DFT results

rhombohedral AgCaSeCl in R-3m
functional: HSE06+D3
theoretical band-gap energy: 2.63 eV

WP2 in C2/m, +3.6% shear strain between [100] and [010]
functional: LAK
theoretical band-gap energy: 0.00 eV
observed: unstrained WP2 (Cmc21): band gap 0 eV (a metal, no gap)

rhombohedral CsSr2NaCl6 in R3, on the lattice of NaSr2TlCl6
functional: vdW-DF2
theoretical band-gap energy: 4.70 eV

alpha-molybdenum monoboride, +0.8% biaxial strain in the (100) plane
functional: PBEsol
theoretical band-gap energy: 0.00 eV
observed: unstrained MoB (α, I41/amd): band gap 0 eV (metallic, no gap)

rhombohedral RhRbTe2 in R-3m, on the lattice of KRhTe2
functional: HSE06
theoretical band-gap energy: 1.11 eV

cubic AuCa4 in Pm-3m, on the lattice of Ca4Ni
functional: r2SCAN
theoretical band-gap energy: 0.00 eV

tetragonal Zn4Au3Pd in P4/mmm
functional: N12
theoretical band-gap energy: 0.00 eV

monoclinic InAlSi2S6 in Cm
functional: r²SCAN+D3(BJ)
theoretical band-gap energy: 1.42 eV

trigonal Y3AsTe2 in P-3m1
functional: HSE06
theoretical band-gap energy: 0.00 eV

AgAu2InSb2 in P-4m2
functional: AM05
theoretical band-gap energy: 0.00 eV

Hf2CGe in R3m
functional: vdW-DF3-opt1
theoretical band-gap energy: 0.00 eV

SrSnN2 in I-42d
functional: HSE06
theoretical band-gap energy: 2.26 eV